Calculations on MgZn<sub>3</sub>SnO<sub>6</sub> (magnesium zinc tin oxide) [R3m, no. 160] (-0.5% uniaxial strain along [1-100]) with DFT-PBE yield a mean transverse strain of 0.198 %.
Calculations on TiMoS4 [Cm] with r2SCAN+rVV10 (remark: doubtful: it includes the strain energy of another functional's geometry) yield an energy of formation of -1.16 eV/atom.
Calculations on Ge<sub>3</sub>C [P-6m2, no. 187] with DFT-PBE yield a lowest optical phonon at the zone centre (negative if imaginary) of 51.31 cm⁻¹.
With PET-OMat-S (machine-learned potential), we obtain for the Mn-Fe-Ni compound Mn<sub>2</sub>FeNi<sub>5</sub> [Pmmm, no. 47] a bulk modulus of 135 GPa.
Calculations on HfTi<sub>3</sub>O<sub>8</sub> (hafnium titanium oxide) [Immm, no. 71] with DFT-r2SCAN yield an energy of formation of -3.41 eV/atom.
Calculations on WMoS<sub>3</sub>Te [P3m1, no. 156] (+1.5% biaxial strain in the (0001) plane) with DFT (LDA) (remark: doubtful: the gap is so narrow that the bands may be inverted) yield a mean electron mass of 0.36 m_e.
With DFT-r2SCAN, we obtain for TiRuV<sub>4</sub>W<sub>2</sub>O<sub>20</sub> [Pm, no. 6] (+2.4% uniaxial strain along [001]) a calculated smallest direct gap of 0.285 eV.
Calculations on the Mn-Ga-Sn compound Mn<sub>6</sub>GaSn [P-6m2, no. 187] (spins alternating (0001) planes) with DFT-PBEsol (remark: doubtful) yield a density of states within about 0.2 eV of the Fermi level of 0.780 states/eV per atom, a spin polarisation near the Fermi level of -9.02 %, a largest spin moment on one atom of 1.923 μB and an energy relative to the ferromagnetic start of -68.06 meV per Mn atom.
With GFN1-xTB (tight binding), we obtain for Sn<sub>2</sub>Si<sub>3</sub>CGe<sub>4</sub> [R3m, no. 160] a lowest optical phonon at the zone centre (negative if imaginary) of -166.0 cm⁻¹.
Calculations on a sheet of LiSbSe2 (+2% biaxial strain in its plane) with DFT-PBE yield an energy relative to the unstrained cell of 6.527 meV/atom and a mean in-plane stress, positive in tension of 2.469 N/m.
With r2SCAN+D3(BJ), we obtain for 2H-SnS2 [P-3m1] (-1.6% biaxial strain in the (0001) plane) an energy relative to the unstrained cell of 6.244 meV/atom and a mean in-plane stress, positive in tension of -2.789 GPa.
With HSE06@PBE, we obtain for CdTeMoO<sub>6</sub> [P-42<sub>1</sub>m, no. 113] (-4.5% biaxial strain in the (001) plane, other dimensions held) a calculated band gap of 4.16 eV. In the lab, unstrained CdTeMoO6 (tetragonal, P-421m) shows a band gap of 3.59 eV.
Calculations on ZnCu<sub>3</sub>O<sub>4</sub> (zinc copper oxide) [I4mm, no. 107] with PBE+D3(BJ) yield a density of 5.626 g/cm³, a mean distance to the nearest neighbour of 1.945 Å, a lattice constant a of 5.458 Å, a lattice constant c of 6.341 Å and a mean distance from the Cu site to its 4 nearest neighbours of 1.943 Å.
With PBE0@PBE, we obtain for MoOS [F-43m] (+1.8% shear strain between [001] and [110]) a net moment of 0.67 μB/atom.
Calculations on A15 V<sub>3</sub>Si with DFT-r2SCAN yield a bulk modulus of 206 GPa. Experimentally, it has a bulk modulus of 177 GPa.
With MACE-MPA-0 (machine-learned potential), we obtain for wurtzite HgTe [P63mc] (started as Cmc21) a shear modulus (Hill average) of 13.20 GPa, a Young's modulus (Hill average) of 35.19 GPa, an elastic constant C11 of 56.11 GPa, an elastic constant C12 of 30.39 GPa, an elastic constant C13 of 21.70 GPa and an elastic constant C33 of 56.58 GPa. In the lab, HgTe (F-43m) shows a shear modulus of 14.7 GPa and a Young's modulus of 39.4 GPa (290 K, Hill average from single-crystal stiffnesses).
With DFT-PBEsol, we obtain for Zr<sub>4</sub>Al<sub>2</sub>CN [P312, no. 149] a volume of 16.5 Å³/atom.
Calculations on Mg5ZnO6 [P2/m] with MS2 yield a hole mass (harmonic mean over directions) of 1.237 m_e.
Calculations on InTe [Fm-3m] (at 1 GPa) with revTPSS yield a calculated band gap of 0.00 eV. When InTe (I4/mcm) at ambient pressure is measured, the band gap is 0.22 eV (polycrystal, optical absorption).
Calculations on Co2Pd2SiGe [P3m1] (-1.5% uniaxial strain along [0001]) with DFT (LDA) yield a density of states within about 0.2 eV of the Fermi level of 0.664 states/eV per atom.
Calculations on the Li-In-Sn-Pb compound Li<sub>2</sub>In<sub>3</sub>Sn<sub>2</sub>Pb [Pmmm, no. 47] (+0.75% biaxial strain in the (001) plane) with DFT-PBE yield a density of states at the Fermi level of 0.463 states/eV per atom and a mean in-plane stress, positive in tension of 0.197 GPa.
Calculations on Pd2Cd [P63/mmc] with SCAN yield a calculated band gap of 0.00 eV.
Calculations on a sheet of WMoS4 (+0.8% uniaxial strain along a shortest lattice vector) with HSE06@PBE yield a calculated smallest direct gap of 2.359 eV.
With GFN1-xTB (tight binding), we obtain for InGa<sub>2</sub>N<sub>3</sub> (indium gallium nitride) [R3, no. 146] a volume of 14.2 Å³/atom.